| crystal | space group | system | functional | workfunction [eV] | expt. |
|---|---|---|---|---|---|
| LuAu2 | I4/mmm | (112) surface | r2SCAN | 3.4 | - |
| intermetallic Ag$_4$In$_3$ | I4/mmm, No. 139 | (110) face | r2SCAN | 4.3 | - |
| CePd2In6Sn | I4/mmm, #139 | (105) surface plane | RPBE | 3.7 | - |
| intermetallic TiRh$_3$Zn$_2$ | Cmmm, No. 65 | (100) face | r²SCAN+rVV10 | 4.8 | - |
| Hf2Rh3In2 | R-3m | (0001) surface | r2SCAN | 4.3 | - |
| Hf5Ga2C3 | R-3m | (01-12) surface | r2SCAN | 3.7 | - |
| gadolinium bismuth oxide (Gd$_2$BiO$_2$) | I4/mmm, No. 139 | (101) face | r2SCAN | 3.4 | - |
| intermetallic YPtAl | Pnma, No. 62 | (100) face | r2SCAN | 2.8 | - |
| yttrium nickel aluminum germanide (Y$_2$NiAl$_4$Ge$_2$) | I4/mmm, No. 139 | (114) face, non-spin-polarized | r2SCAN | 4.2 | - |
| barium lanthanum oxide (BaLa$_2$O$_2$) | I4/mmm, No. 139 | (001) face | r2SCAN | 2.3 | - |
| intermetallic Fe$_3$Co$_7$ | C2/m, No. 12 | (201) face | r2SCAN | 4.4 | - |
| intermetallic Ta$_2$Ni$_3$ | P4/nmm, No. 129 | (112) face, non-spin-polarized | r2SCAN | 4.1 | - |
| As$_2$OZr$_6$ | C2/m, No. 12 | (310) face | PBEsol | 3.8 | - |
| La2Pt4B | C2/m | (001) surface | r2SCAN | 2.8 | - |
| calcium palladium germanide (CaPd$_2$Ge$_2$) | I4/mmm, No. 139 | (103) face | r2SCAN | 4.0 | - |
| zirconium germanide (Zr$_2$Ge) | I4/mcm, No. 140 | (001) face | LDA | 4.5 | - |
| trinickel boride | Pnma, No. 62 | (111) face, non-spin-polarized | PBEsol | 4.8 | - |
| intermetallic La$_5$CuPb$_3$ | P6$_3$/mcm, No. 193 | (10$\bar{1}$0) face | r2SCAN | 3.7 | - |
| intermetallic PdAuPb | Cmcm, No. 63 | (130) face | r2SCAN | 4.3 | - |
| Ge$_3$SiTi$_4$ | P2$_1$/m, No. 11 | (014) face | PBEsol | 4.4 | - |
| intermetallic Mg$_2$OsCu$_3$ | R$\bar{3}$m, No. 166 | (01$\bar{1}$2) face | r2SCAN | 4.1 | - |
| Hf6N | P-31c | (0001) surface | r2SCAN | 4.5 | - |
| Hf$_3$NSi | Cmcm, No. 63 | (131) face | r2SCAN | 3.8 | - |
| intermetallic Ti$_6$TaRe$_2$ | C2/m, No. 12 | (11$\bar{3}$) face | r2SCAN | 4.5 | - |
| indium tin selenide (In$_2$SnSe) | P$\bar{3}$m1, No. 164 | (0001) face | r²SCAN+rVV10 | 4.2 | - |
| SrBi3 | Pm-3m | (111) surface | PBEsol | 3.8 | - |
| Li12Cd6In | R-3 | (3-1-21) surface | r2SCAN | 3.0 | - |
| yttrium bismuth telluride (Y$_6$Bi$_5$Te) | C2/m, No. 12 | (131) face | r²SCAN+rVV10 | 3.6 | - |
| zirconium niobium antimonide (ZrNbSb) | I4/mmm, No. 139 | (001) face | r2SCAN | 3.3 | - |
| intermetallic Ca$_2$Au$_3$Ga$_5$ | Ibam, No. 72 | (021) face | r2SCAN | 4.1 | - |
| barium iridium silicide (BaIrSi) | P4/nmm, No. 129 | (001) face | r²SCAN+rVV10 | 2.7 | - |
| bcc iron | - | (111) face | r2SCAN | 3.8 | work function = 4.81 eV ((111) face) |